HoCo2Si2 (I4/mmm): calculated and measured properties

### Lattice constant a
| source | value | notes |
|---|---|---|
| DFT-PBEsol | 3.828 Å | calculated |
| lab | 3.887 Å | polycrystal, neutron powder diffraction |

### Lattice constant c
| source | value | notes |
|---|---|---|
| DFT-PBEsol | 9.647 Å | calculated |
| lab | 9.688 Å | polycrystal, neutron powder diffraction |